Calculated properties

Calculations on Li3PTe4 (I-43m) with r²SCAN yield an average volume per atom of 26.8 Å³ per atom. Calculations on AuCuInGaSe4 (I-4) with r²SCAN yield an average volume per atom of 24.5 Å³ per atom. With PBEsol, we obtain for Rb2Cu2OSe (Amm2) an average volume per atom of 27.9 Å³ per atom. With MS1, we obtain for WAl5 (R-3c) an average volume per atom of 15.3 Å³ per atom. Calculations on thortveitite-type scandium digermanate (C2/m) (biaxial ε_∥ = +1.5%, (100) plane) with r²SCAN yield an average volume per atom of 12.7 Å³ per atom. Calculations on Ni2Pt2Al (C2/m) with HSE06 yield an average volume per atom of 13.0 Å³ per atom. With r²SCAN, we obtain for CoPb2 (I4/mcm) an average volume per atom of 20.6 Å³ per atom. With PBEsol, we obtain for RbAsF4 (C2) an average volume per atom of 18.9 Å³ per atom. Calculations on Mg2ZnO3 (P-6m2) (biaxial ε_∥ = +2%, (0001) plane) with rigid-ion Morse (force field) yield an average volume per atom of 11.4 Å³ per atom. Calculations on Au5Cu (P4/mmm) with TM yield an average volume per atom of 16.1 Å³ per atom. With PBEsol, we obtain for MgY2ScP (P4/mmm) an average volume per atom of 27.4 Å³ per atom. With r²SCAN, we obtain for SiGe3C4 (Pm) an average volume per atom of 15.2 Å³ per atom. With r²SCAN, we obtain for cubic cesium cadmium trichloride (Pm-3m) (biaxial ε_∥ = +1.5%, (001) plane) an average volume per atom of 29.7 Å³ per atom. Experiment gives unstrained CsCdCl3 (Pm-3m) a volume of 28.12 Å³/atom (diffraction). With MACE-MPA-0 (machine-learned potential), we obtain for hafnium monosulfide (F-43m) an average volume per atom of 22.7 Å³ per atom. With PBEsol, we obtain for NiAs-type niobium(II) sulfide (P6_3/mmc) (NiAs-type before relaxation) an average volume per atom of 15.1 Å³ per atom. As measured, NbS (P63/mmc) has a volume of 15.42 Å³/atom (diffraction). Calculations on CO (Pnma) with PBEsol+D3(BJ) (remark: doubtful: it relaxed to a cell whose proportions differ from the given one's by over 8%) yield an average volume per atom of 20.6 Å³ per atom. With OFR2, we obtain for L12 FePd3 (biaxial ε_∥ = +3%, (110) plane) an average volume per atom of 14.6 Å³ per atom. With PBEsol, we obtain for 27R-carborundum an average volume per atom of 10.3 Å³ per atom. In experiments on it, the volume is 10.34 Å³/atom (27-layer polytype, diffraction). Calculations on ScInGaN3 (P3m1) (under uniaxial strain of -0.75% in the [0001] direction) with PBEsol yield an average volume per atom of 11.0 Å³ per atom. Calculations on TiO (P-62m) (-2.4% biaxial strain in the (10-10) plane) with r²SCAN yield an average volume per atom of 9.9 Å³ per atom. In experiments on unstrained TiO (Fm-3m), the volume is 9.11 Å³/atom (diffraction). Calculations on HfNi4Au (F-43m) with r2SCAN+rVV10 yield an average volume per atom of 12.7 Å³ per atom. Calculations on Hg5SSe4 (I-4) with PBEsol yield an average volume per atom of 28.1 Å³ per atom. Calculations on In2Al2PSb3 (R3m) with HSE06 yield an average volume per atom of 29.7 Å³ per atom. Calculations on Ba2CuAgGe6 (Amm2) with SOGGA11 yield an average volume per atom of 22.9 Å³ per atom. With r2SCAN+SOC, we obtain for Sr4Rh4PbSi3 (I4mm) an average volume per atom of 25.6 Å³ per atom. With WC, we obtain for MgHg2Te3 (Cmc2_1) an average volume per atom of 34.6 Å³ per atom. With PBEsol, we obtain for MnGa4 (Im-3m) (biaxial ε_∥ = -1%, (111) plane) an average volume per atom of 16.6 Å³ per atom. Calculations on TaNiCuAl (F-43m) with LDA yield an average volume per atom of 13.0 Å³ per atom. Calculations on SnPbSe2 (P6_3mc) with optB88-vdW (remark: doubtful: it relaxed to a cell whose proportions differ from the given one's by over 8%) yield an average volume per atom of 35.1 Å³ per atom. With PBEsol, we obtain for tantalum(V) oxide (Pmmn) (under uniaxial strain of -1.5% in the [010] direction) an average volume per atom of 13.7 Å³ per atom. In the lab, unstrained Ta2O5 (Pmmm) shows a volume of 12.73 Å³/atom (diffraction). With r²SCAN, we obtain for TaMoAs2 (Imm2) (biaxial ε_∥ = -2%, (100) plane) an average volume per atom of 16.4 Å³ per atom. Calculations on InAlTe3 (C2/m) with r2SCAN+D3(BJ) yield an average volume per atom of 33.5 Å³ per atom.